First-principles data

According to OFR2, molybdenum substituting for niobium in Heusler NbRu2Al (1 of 8 replaced) (remark: doubtful: it includes the strain energy of another functional's geometry) has a substitution energy of 1.4 eV.
At the hybrid DFT (HSE06) level, the (110) facet of TiVWMn (space group No. 216) (film thickness 8.5 Å) (remark: doubtful: it includes the strain energy of another functional's geometry) shows a surface energy of 2.8 J/m2.
At the r2SCAN+D3(BJ)-ATM level, Al substituting for In (4-fold site) in ScIn2S4 (space group Imma) (1 in 8) shows a substitution energy of -1.0 eV.
According to MACE-MPA-0 (machine-learned potential), Cs2AcBiTe4 (space group P2/m) has a volume of 44 Å³/atom.
According to DFT (r2SCAN), Li5CaZn5Sn (space group No. 8) has a transverse speed of sound in a polycrystal of 1.982 km/s and an elastic Debye temperature of 253.5 K.
At the HSEsol level, the (110) facet of Rh4NiIn5 (space group No. 123) (film thickness 4.4 Å) (remark: doubtful: it includes the strain energy of another functional's geometry) shows a surface energy of 1.5 J/m2.
According to DFT (r2SCAN), a neutral native tellurium interstitial in Sc3Te4 (space group No. 55) (28-atom host supercell, Sc-rich regime) has a formation energy of 4.6 eV.
According to HSE06+D3(BJ), antimony substituting for sulfur (site 3 of 3) in In7GaSe5S3 (space group No. 156) (1 of 12 replaced) has a computed widest gap near the Fermi level of 0.357 eV, a computed gap between filled and empty levels of 0.137 eV, a net spin moment of the cell of 1 μB and a largest spin moment on one atom of 0.240 μB.
According to GAM, a neutral vacancy on the scandium sublattice in MgSc2RuC (space group No. 123) (vs. pure elements, 30 atoms/cell) (remark: doubtful: it includes the strain energy of another functional's geometry) has a formation energy of 3.5 eV.
According to PET-MAD-S 1.6 (machine-learned potential), Hf3NbAl2 (space group No. 164) (remark: without LO-TO splitting) has a highest zone-center phonon of 308 cm-1.
At the r2SCAN+SOC level, the (001) facet of ZrPtSi2 (space group No. 63) (film thickness 7.8 Å) (remark: doubtful: it includes the strain energy of another functional's geometry) shows a surface energy of 1.6 J/m2.
According to optB88-vdW, vanadium substituting for titanium in CsNaTiO3 (space group No. 63) (1 of 8 replaced) has a net spin moment of the cell of 1 μB and a largest spin moment on one atom of 0.918 μB.
At the HISS level, the (010) facet of Cs2Se (space group No. 43) (film thickness 14.4 Å) shows an ionization potential of 3.2 eV.
According to hybrid DFT (HSE06), a neutral O interstitial in CaPd4Au8 (space group C2/m) (26-atom cell) (remark: doubtful) has a density of states within about 0.4 eV of the Fermi level of 0.224 states/eV per atom.
Experiment gives undoped MgMoO4 (C2/m) a band gap of 4.97 eV (single crystal, optical absorption edge). According to RS-DDH, Se substituting for O (site 1 of 5) in β-MgMoO4 (space group C2/m) (1 in 32) has a computed widest gap near the Fermi level of 5.434 eV and a computed gap between filled and empty levels of 5.434 eV.
At the DFT (r2SCAN) level, NbCrMo (space group No. 74) shows a volume of 15 Å³/atom.